Crystal, Symmetry, System, Functional, Remark, Result, measured
FeNbS4, P-6m2, -, rVV10, -, electronic DOS in a window of about ±0.2 eV centered on the Fermi energy 0.707 states/eV per atom; spin polarisation in the vicinity of the Fermi level -22.75 %; largest local magnetic moment (spin contribution) 1.635 μ_B; Hill shear modulus 19.68 GPa; Hill Young's modulus EH 52.26 GPa; C11 146.8 GPa, -
tetragonal ordered In0.25Ga0.25Al0.5N, No. 111, external pressure of 5 GPa, DFT-PBE, without LO-TO splitting, ω_max(Γ) 675 1/cm, -
In5AlP6, P-4m2, at 1.5 GPa, DFT-PBEsol, -, harmonic mean of the directional hole effective masses 0.179 m₀, -
NaBaBi, P-62m, +0.75% biaxial strain in the (0001) plane, SevenNet-0 (machine-learned potential), -, "strain energy per atom 0.480 meV atom⁻¹; average in-plane normal stress (+ tensile, − compressive) 0.262 GPa", -
La2ScAlO6, P4/mmm, at 5 GPa, HSE03, -, calculated band gap Eg 4.11 eV, -
rhombohedral tungsten disulfide, -, "-3.6% biaxial strain in (0001), no Poisson relaxation", GFN1-xTB (tight binding), -, electron band mass 0.56 m₀, -
LaScO3, P3m1, at 3 GPa, DFT-PBEsol, -, cell parameter a 3.663 Å; unit-cell edge length c 5.698 Å; D_calc 5.814 g/cc; mean NN distance 2.172 Å; shortest La–neighbor distance in the first coordination shell 2.315 Å; maximum first-shell bond length around lanthanum 2.685 Å, "LaScO3 (perovskite, Pnma) at ambient pressure: density = 5.786 g/cm³ (from unit-cell volume)"
rhombohedral KBe2BO3F2, No. 155, -, DFT-PBEsol, -, cell parameter a 4.432 Å; unit-cell edge length c 18.80 Å; D_calc 2.397 g/cc; mean NN distance 1.598 Å; shortest B–neighbor distance in the first coordination shell 1.374 Å; maximum first-shell bond length around boron 1.374 Å, "a = 4.427, c = 18.744 Å (diffraction), density = 2.4 g/cm³ (single crystal)"
tetragonal bismuth oxyselenide, No. 139, -, DFT-PBEsol, -, atomic volume 18.2 Å³/atom, volume = 18.49 Å³/atom (diffraction)
monoclinic Ru4Ir, No. 8, "ε_[010] = +3%, uniaxial", RPBE, -, calculated band gap Eg 0.00 eV, -
monoclinic Si2GeP4, No. 11, "ε_[001] = +3%, uniaxial", DFT-PBE, -, atomic volume 22.8 Å³/atom, -
monoclinic SrPbHfTiO6, No. 6, external pressure of 6 GPa, DFT-PBEsol, doubtful, harmonic mean of the directional hole effective masses 1.579 m₀, -
rhombohedral ZrSi3C4, No. 160, -, PET-OMAD-S+D3(BJ) (machine-learned potential), -, formation energy from the elements -0.10 eV/atom, -
monoclinic P3Sb, No. 6, -, DFT-PBE, -, electronic DOS in a window of about ±0.2 eV centered on the Fermi energy 0.193 states/eV per atom, -
Ag2TaAsO6, R-3, -, DFT-PBEsol, -, electron band mass 0.50 m₀, -
hexagonal TaSiC2, No. 186, -, MACE-MPA-0 (machine-learned potential), -, lowest zone-center optical phonon frequency (negative if imaginary) 57.47 1/cm, -
hexagonal CaGa2P2, No. 194, external pressure of 3 GPa, HSE06@PBE, -, calculated band gap Eg 0.80 eV, -
rhombohedral TaCo3, No. 166, "ε_[0001] = +4.5%, uniaxial", DFT-PBEsol, -, electronic DOS in a window of about ±0.4 eV centered on the Fermi energy 1.211 states/eV per atom; strain energy per atom 31.24 meV atom⁻¹; stress along the uniaxial loading direction (positive for tension) 18.89 GPa, -
orthorhombic PtNi3Si4, No. 26, -, PBE+rVV10L, doubtful: it includes the strain energy of another functional's geometry, formation energy from the elements -0.56 eV/atom, -
orthorhombic lead zirconate, No. 62, -, DFT-PBEsol, doubtful: it includes the strain energy of another functional's geometry, formation energy from the elements -2.56 eV/atom, -
monoclinic ordered In0.4Ga0.2Al0.4Sb, No. 8, (001) in-plane biaxial strain of -4.5%, DFT-PBEsol, -, atomic volume 29.3 Å³/atom, -
K3BiNb2O9, P4mm, -, PET-OMAD-S (machine-learned potential), -, atomic volume 13.4 Å³/atom, -
hexagonal Ba6GeN2Te, No. 187, (0001) in-plane biaxial strain of -0.5%, HSE06@PBE, "doubtful: the step to a band edge, which was taken from another method's bands, may not hold here", calculated Eg^dir 0.669 eV, -
rhombohedral Cs2HfCl3I3, No. 160, -, DFT-PBE, doubtful, electron band mass 1.64 m₀, -
zinc-blende InSb, F-43m, +1% uniaxial strain along [110], PBE+D3, -, calculated band gap Eg 0.00 eV, "unstrained InSb (cubic, F-43m): band gap = 0.18 eV (300 K)"
trigonal tellurium, -, -, DFT-PBE, -, bulk modulus B0 21 GPa, "bulk modulus = 23 GPa (298 K, isothermal)"
lead sulfide, -, "2D sheet, lattice parameters set to PbSe values", HSE06@PBE, -, E_vac − E_CBM 2.91 eV, -
Rb2Au2I5Cl, Cm, -2% biaxial strain in the (100) plane, DFT-PBEsol, -, atomic volume 36.2 Å³/atom, -
Ba2AgSb, Fm-3m, +3% biaxial strain in the (001) plane, DFT-PBEsol, doubtful: the gap is so narrow that the bands may be crossed or inverted, calculated band gap Eg 0.04 eV, -
monoclinic bismuth disulfide, No. 12, "ε_[100] = +0.8%, uniaxial", DFT-PBEsol, -, electron band mass 0.35 m₀, -
rhombohedral ordered Hg0.5Zn0.5S0.5Se0.5, No. 160, "ε_[0001] = -1%, uniaxial", CHGNet 0.3.0 (machine-learned potential), -, strain energy per atom 0.382 meV atom⁻¹; stress along the uniaxial loading direction (positive for tension) -0.425 GPa, -
HgBe3S3Se, P3m1, -, DFT-PBEsol, -, atomic volume 17.3 Å³/atom, -